Calculated properties

With DFT (r2SCAN), we obtain for hexagonal Al5C3N [P63mc, #186] (+1% uniaxial strain along [11-20]) an a of 3.290 Å, a lattice constant c of 21.66 Å, a density ρ of 3.006 g/cc, an average distance from each atom to its closest neighbor of 1.923 Å, a shortest bond length from C to its first coordination sphere of 1.888 Å and a d_max from C to its first coordination shell of 2.194 Å. As measured, unstrained Al5C3N (8H, P63mc) has a = 3.281, c = 21.67 Å. As measured, unstrained Al5C3N (P63mc) has a density of 3.039 g/cm³ (X-ray density, X-ray diffraction).
Calculations on tetragonal NbMoVCrC2 [P4mm, #99] with DFT (r2SCAN) yield an a of 3.107 Å, a lattice constant c of 7.144 Å, a density ρ of 7.607 g/cc, an average distance from each atom to its closest neighbor of 2.023 Å, an average Cr nearest-neighbor distance of 1.934 Å and an average V nearest-neighbor distance of 1.971 Å.
Calculations on cubic CaMnCr4Se8 [F-43m, #216] (-0.5% uniaxial strain along [111]) with hybrid DFT (HSE06) yield an a of 10.89 Å, a density ρ of 4.813 g/cc, an average distance from each atom to its closest neighbor of 2.562 Å, a shortest bond length from Ca to its first coordination sphere of 2.703 Å, a d_max from Ca to its first coordination shell of 2.705 Å and a mean lateral strain ε_lat of 0.162 %.
With DFT (r2SCAN), we obtain for rhombohedral Pb4SnTe5 [R-3m, #166] (-1% biaxial strain in the (0001) plane) an a of 4.551 Å, a lattice constant c of 56.91 Å, a density ρ of 7.737 g/cc, an average distance from each atom to its closest neighbor of 3.233 Å, a shortest bond length from Te to its first coordination sphere of 3.189 Å and a d_max from Te to its first coordination shell of 3.260 Å.
Calculations on rhombohedral Mg4ZnSe5 [R3m, #160] (at 3 GPa) with DFT (r2SCAN) yield an a of 4.089 Å, a lattice constant c of 50.27 Å, a density ρ of 3.815 g/cc, an average distance from each atom to its closest neighbor of 2.493 Å, a shortest bond length from Mg to its first coordination sphere of 2.511 Å and a d_max from Mg to its first coordination shell of 2.533 Å.
With r²SCAN+D3(BJ), we obtain for 3R-tantalum diselenide an a of 3.447 Å, a lattice constant c of 19.30 Å, a density ρ of 8.497 g/cc, an average distance from each atom to its closest neighbor of 2.591 Å, a shortest bond length from Se to its first coordination sphere of 2.590 Å and a d_max from Se to its first coordination shell of 2.593 Å. As measured, it has a = 3.437 Å (3R) and a density of 8.6 g/cm³ (3R).
Calculations on SrLaPt2As2 [P-3m1] with DFT (r2SCAN) yield an a of 4.318 Å, a lattice constant c of 8.598 Å, a density ρ of 9.170 g/cc and an average distance from each atom to its closest neighbor of 2.754 Å.
With DFT (r2SCAN), we obtain for cubic TiTaMoIr [F-43m, #216] an a of 6.306 Å, a density ρ of 13.69 g/cc and an average distance from each atom to its closest neighbor of 2.731 Å.
With DFT (r2SCAN), we obtain for rhombohedral PdAgO2 [R-3m, #166] an a of 3.158 Å, a lattice constant c of 18.69 Å, a density ρ of 7.598 g/cc and an average distance from each atom to its closest neighbor of 2.091 Å.
With DFT (r2SCAN), we obtain for Ta3AlC2 MAX phase (at 4 GPa) an a of 3.071 Å, a lattice constant c of 19.09 Å, a density ρ of 12.65 g/cc, an average distance from each atom to its closest neighbor of 2.290 Å, a shortest bond length from C to its first coordination sphere of 2.178 Å and a d_max from C to its first coordination shell of 2.202 Å. In the lab, Ta3AlC2 (P63/mmc) at ambient pressure shows a = 3.09, c = 19.16 Å and a density of 12.2 g/cm³ (theoretical density from lattice parameters).
With DFT (r2SCAN), we obtain for tetragonal Nb3TiMo4 [P4/mmm, #123] an a of 3.208 Å, a lattice constant c of 12.78 Å, a density ρ of 8.968 g/cc and an average distance from each atom to its closest neighbor of 2.772 Å.
Calculations on tetragonal HfVGa [P4/nmm, #129] with DFT (r2SCAN) yield an a of 3.716 Å, a lattice constant c of 7.261 Å, a density ρ of 9.906 g/cc, an average distance from each atom to its closest neighbor of 2.654 Å and a mean nearest-neighbour (NN) distance of vanadium for a coordination number of 8 of 2.623 Å.
Calculations on 21R-SiC [R3m] (+1.2% uniaxial strain along [1-100]) with DFT (r2SCAN) yield an a of 3.105 Å, a lattice constant c of 52.82 Å, a density ρ of 3.194 g/cc, an average distance from each atom to its closest neighbor of 1.889 Å, a shortest bond length from Si to its first coordination sphere of 1.888 Å and a d_max from Si to its first coordination shell of 1.900 Å. Experiment gives unstrained SiC (21R, R3m) a = 3.079, c = 52.88 Å. Experiment gives unstrained SiC (α, P63mc) a density of 3.2 g/cm³ (ceramic, sintered).
Calculations on tetragonal LaAu2Ag2 [I4/mmm, #139] with DFT (PBEsol) yield an a of 4.018 Å, a lattice constant c of 13.21 Å, a density ρ of 11.66 g/cc and an average distance from each atom to its closest neighbor of 2.838 Å.
With DFT (r2SCAN), we obtain for trigonal PdTeSe [P3m1, #156] an a of 3.924 Å, a lattice constant c of 5.063 Å, a density ρ of 7.699 g/cc, an average distance from each atom to its closest neighbor of 2.618 Å and a min. NN distance for Pd of 2.595 Å.
Calculations on orthorhombic Mg7ZnO8 [Pmmm, #47] with DFT (r2SCAN) yield an a of 2.975 Å, a b-axis length of 5.947 Å, a lattice constant c of 8.409 Å, a density ρ of 4.057 g/cc and an average distance from each atom to its closest neighbor of 2.095 Å.
Calculations on monoclinic VAl [P21/m, #11] with DFT (r2SCAN) yield an a of 2.700 Å, a b-axis length of 4.315 Å, a lattice constant c of 4.846 Å, a density ρ of 4.598 g/cc, an average distance from each atom to its closest neighbor of 2.554 Å and a lattice angle β of the conventional cell of 94.70 °.
With DFT (r2SCAN), we obtain for orthorhombic IrRh [Pmmn, #59] an a of 2.702 Å, a b-axis length of 3.823 Å, a lattice constant c of 5.401 Å, a density ρ of 17.57 g/cc and an average distance from each atom to its closest neighbor of 2.687 Å.
Calculations on monoclinic Mg2ZnO3 [P21/m, #11] with DFT (PBEsol) yield an a of 5.174 Å, a b-axis length of 2.996 Å, a lattice constant c of 7.329 Å, a density ρ of 4.735 g/cc, an average distance from each atom to its closest neighbor of 2.104 Å and a lattice angle β of the conventional cell of 90.07 °.
Calculations on orthorhombic Y6Zn3AlGa2 [Immm, #71] (+3.6% uniaxial strain along [001]) with DFT (r2SCAN) yield an a of 5.051 Å, a b-axis length of 7.042 Å, a lattice constant c of 15.70 Å, a density ρ of 5.330 g/cc, an average distance from each atom to its closest neighbor of 3.075 Å and a shortest bond length from Zn to its first coordination sphere of 3.064 Å.
Calculations on AlB2-type ScB2 [P6/mmm] (+1.5% uniaxial strain along [0001]) with DFT (PBEsol) yield an a of 3.122 Å, a lattice constant c of 3.541 Å, a density ρ of 3.697 g/cc, an average distance from each atom to its closest neighbor of 2.044 Å, a shortest bond length from Sc to its first coordination sphere of 2.527 Å and a d_max from Sc to its first coordination shell of 2.527 Å. Experimentally, unstrained ScB2 (AlB2 type, P6/mmm) has a = 3.146, c = 3.517 Å. Experimentally, unstrained ScB2 (P6/mmm) has a density of 3.65 g/cm³.
With DFT (r2SCAN), we obtain for monoclinic CsRbH4N2 [Pm, #6] (-3% biaxial strain in the (001) plane) an a of 4.850 Å, a b-axis length of 3.975 Å, a lattice constant c of 6.674 Å, a density ρ of 3.259 g/cc, an average distance from each atom to its closest neighbor of 1.502 Å and a shortest bond length from H to its first coordination sphere of 1.024 Å.
Calculations on TiSnS4 [Cm] with rVV10 yield an a of 6.236 Å, a b-axis length of 3.602 Å, a lattice constant c of 11.70 Å, a density ρ of 3.727 g/cc, an average distance from each atom to its closest neighbor of 2.532 Å and a mean nearest-neighbour (NN) distance of tin for a coordination number of 6 of 2.584 Å.
Calculations on monoclinic TaAl2F8 [C2/m, #12] with r²SCAN+rVV10 (remark: doubtful: two programs disagree under rVV10) yield an a of 12.38 Å.
Calculations on 2H-germanium (+1.2% biaxial strain in the (11-20) plane) with DFT (r2SCAN) yield an a of 4.027 Å, a lattice constant c of 6.680 Å, a density ρ of 5.183 g/cc, an average distance from each atom to its closest neighbor of 2.462 Å, a shortest bond length from Ge to its first coordination sphere of 2.462 Å and a d_max from Ge to its first coordination shell of 2.493 Å. As measured, Ge (P63/mmc) has a = 3.986, c = 6.577 Å (nanostructure, synchrotron X-ray diffraction). As measured, unstrained Ge (diamond cubic, Fd-3m) has a density of 5.35 g/cm³ (given as specific gravity).
With DFT (r2SCAN), we obtain for PtRhB2 [I-4m2] an a of 3.783 Å, a lattice constant c of 7.479 Å, a density ρ of 9.917 g/cc, an average distance from each atom to its closest neighbor of 1.934 Å, a shortest bond length from Pt to its first coordination sphere of 2.143 Å and a d_max from Pt to its first coordination shell of 2.143 Å.
With DFT (r2SCAN), we obtain for orthorhombic bismuth tungstate (Bi2WO6) [Aea2, #41] (at 2 GPa) an a of 5.469 Å, a b-axis length of 16.36 Å, a lattice constant c of 5.469 Å, a density ρ of 9.476 g/cc, an average distance from each atom to its closest neighbor of 1.983 Å and a d_max from W to its first coordination shell of 1.866 Å. Measurements on Bi2WO6 (Aea2) find a = 5.461 Å (nanostructure, powder XRD, on the paper's own axes). Measurements on Bi2WO6 (Pca21) at ambient pressure find a density of 9.5 g/cm³.
Calculations on monoclinic In2GaAlSb4 [Pm, #6] with DFT (r2SCAN) yield an a of 7.780 Å, a b-axis length of 4.493 Å, a lattice constant c of 7.796 Å, a density ρ of 5.255 g/cc, an average distance from each atom to its closest neighbor of 2.707 Å and a lattice angle β of the conventional cell of 109.4 °.
Calculations on cubic CaZn [Pm-3m, #221] with DFT (r2SCAN) yield an a of 3.653 Å, a density ρ of 3.594 g/cc and an average distance from each atom to its closest neighbor of 3.163 Å. Experiment gives CaZn (CrB type, Cmcm) a density of 3.23 g/cm³ (X-ray density, X-ray diffraction).
With DFT (PBEsol), we obtain for cubic WGe [P213, #198] an a of 4.951 Å, a density ρ of 14.03 g/cc, an average distance from each atom to its closest neighbor of 2.487 Å, a shortest bond length from Ge to its first coordination sphere of 2.487 Å and a d_max from Ge to its first coordination shell of 3.057 Å.
With DFT (PBEsol), we obtain for orthorhombic Zr6Ta3Ir2Rh [Cmmm, #65] (+0.75% biaxial strain in the (100) plane) an a of 4.614 Å, a b-axis length of 14.06 Å, a lattice constant c of 6.871 Å, a density ρ of 11.76 g/cc, an average distance from each atom to its closest neighbor of 2.849 Å and a shortest bond length from Ta to its first coordination sphere of 2.935 Å.
Calculations on tetragonal Be2CdHgTe4 [I-4, #82] with DFT (r2SCAN) yield an a of 6.164 Å, a lattice constant c of 11.86 Å, a density ρ of 6.200 g/cc and an average distance from each atom to its closest neighbor of 2.556 Å.